delta′-Ti₂N
functional: r²SCAN
unit cell dimension a: 4.135 Å
cell parameter along the c axis: 8.863 Å
mass density: 4.810 g/cc
mean nearest-neighbor separation: 2.052 Å
minimum distance from Ti to its nearest neighbors: 2.052 Å
longest center-to-vertex distance in the Ti coordination polyhedron: 2.074 Å
measured: a = 4.14, c = 8.805 Å (δ', 298 K, nominal composition, outside single-phase range); Ti2N (P42/mnm): density 4.91 g/cm³ (X-ray density)

Re₅FeCo₄ (space group P4/mmm)
functional: PBEsol+DMFT
largest persistent d-electron local moment in the paramagnet: 1.402 μ_B
largest instantaneous d-electron local moment: 2.102 μ_B

CrTe₂ (space group C2/m), spins parallel
functional: PBEsol
magnetic moment per atom: 0.80 Bohr magnetons per atom
measured: CrTe2 (P-3m1): saturation moment per atom 0.5667 μB

Y₂CoCu (space group P4/mmm)
functional: PBEsol
remark: not the ground state
electronic density of states near the Fermi level (within about 0.2 eV): 0.760 states/eV per atom
⟨vF⟩: 4.203 10⁵ m/s
near-EF spin polarization: -7.18 %
VRH shear modulus G: 36.22 GPa
E_VRH: 94.90 GPa
elastic stiffness coefficient c11: 138.8 GPa

Cu₇Sb (space group Fm3̄m)
functional: GFN1-xTB (tight binding)
mean atomic volume: 14.3 Å³/atom

CoGaAl2 (space group Cmcm)
functional: HSE06
elastic Debye temperature θD: 439.6 K

MgTeMoO₆ (space group P2₁2₁2), +1% biaxial strain in the (001) plane
functional: HSE06
calculated band gap: 4.22 eV

NiAs-type MgTe, +1% uniaxial strain along [1-100]
functional: LDA
calculated direct gap Eg,dir: 1.885 eV
measured: unstrained MgTe (F-43m): band gap 3.5 eV (quoted in the Experimental column of Table 1)